DFT results

Compound, Symmetry, System, Theory, Computed minimum vertical band gap [eV], expt.
InN2Sc, C2/m, -, LDA, 1.393, -
Cd2SeTe, R3m, -, PBE0, 1.661, -
GaAl2B3N6, P3m1, +4.5% shear strain between [11-20] and [1-100], r²SCAN, 4.025, -
gamma-copper(I) chloride, -, +2% axial strain along [001] at fixed cross-section, PBE+D4, 0.488, unstrained CuCl (F-43m): band gap = 3.4 eV
Hf2Se6Zr, P-3m1, "(0001) biaxial strain, ε = +2.4%", r²SCAN, 1.115, -
HfLa2N2O2, P-6m2, -, r²SCAN, 1.793, -
SnGeSi2O8, C2, -, HSE06@PBE, 5.160, -
BaC2Cl2N2S2Sn, Pm, +1.6% biaxial (001) strain at constant perpendicular cell length, GGA-PBE, 2.893, -
Ga2InO6Sc, Cm, "(001) biaxial strain, ε = +2%", GGA-PBE, 2.073, -
AgF6Na5, P2/m, +2.4% strain applied along the [100] axis, PBE0, 5.340, -
4H-silicon carbide, P63mc, "(0001) biaxial strain, ε = +1.5%", AM05, 3.280, "unstrained SiC (cubic, F-43m): smallest direct gap = 6.0 eV (300 K)"
yttrium orthoaluminate (YAlO3), R-3c, "(0001) biaxial strain, ε = +1%", HSE06@PBE, 6.973, -
BaO6SrZr2, Amm2, "[010], [001] shear strain component = +4.5%", HSE06@PBE, 5.640, -
KNaO6Ta2, P4/mmm, "(110) biaxial strain, ε = +1.2%", PBE0@PBE, 4.746, -
zincblende boron phosphide, F-43m, -, LDA, 3.413, "BP (F-43m): smallest direct gap = 4.25 eV (film, photo- and electroreflectance)"
Ba3O9SnTi2, P4/mmm, -, PBE0+D3(BJ)-ATM, 4.091, -